Al1 Cu3 P2 (I4̄2d) by r²SCAN+rVV10 -> volumetric mass density 5.47 g/cc, formation energy with respect to competing phases 110 meV/atom, atomization energy per atom 4.06 eV/atom
Bi2CuInO6 (P2/m) by r²SCAN+rVV10 -> net magnetization 0.00 μ_B/atom
B1 Ni1 V1 (Pnma) by r²SCAN -> modulus of rigidity (G) 179 GPa, E 443 GPa
Ni3MoO6 (R3) by r²SCAN+U -> bulk modulus B 172 GPa
Nb2 Te4 V1 (P2₁/m) by r²SCAN+rVV10 -> maximum magnetic moment on an individual atom 2.09 μB, magnetisation μ0M 0.00 T, magnitude of the spin polarization at the Fermi level 0.00 %, ferromagnetic stabilization energy relative to the lowest competing magnetic order -85 meV per magnetic atom
B1 Co1 O6 W1 (P1̄) by r²SCAN+U -> computed smallest direct gap 2.35 eV
Ti3O2 (I4/mmm) by r²SCAN+U -> maximum magnetic moment on an individual atom 0.96 μB, magnetisation μ0M 0.00 T, ferromagnetic stabilization energy relative to the lowest competing magnetic order -211.4 meV per magnetic atom
phosphorus pentaselenide (P₂Se₅) (P1̄), NSP calculation by r²SCAN+rVV10 -> atomic volume 27.3 Å³/atom; vs lab value: P2Se5 (P21/c): volume = 26.97 Å³/atom (295 K, diffraction)